O3-type NaFeO2: calculated and measured properties

### Net moment
| source | value | notes |
|---|---|---|
| GGA-PBE | 0 μB/atom | calculated |
| PBE0 | 1.25 μB/atom | calculated |
| r2SCAN+U+rVV10 | 0 μB/atom | calculated |
| r2SCAN+U | 0 μB/atom | calculated |
| r²SCAN | 0 μB/atom | calculated |
| r2SCANh | 1.25 μB/atom | calculated |
| lab | 1.25 μB | saturation moment per atom, in a saturating field, pulsed-field magnetization to 25 T |

### Formation energy
| source | value | notes |
|---|---|---|
| r2SCAN+U | -1.797 eV/atom | calculated |
| PBE0 | -1.76 eV/atom | calculated |
| r2SCAN+U+rVV10 | -1.804 eV/atom | calculated |
| GGA-PBE | -1.378 eV/atom | calculated |
| r²SCAN | -1.743 eV/atom | calculated |
| r2SCANh | -1.852 eV/atom | calculated |
| HSE | -1.749 eV/atom | calculated |
| lab | -698 kJ/mol, or -1.81 eV/atom | formation enthalpy, trigonal, 298 K |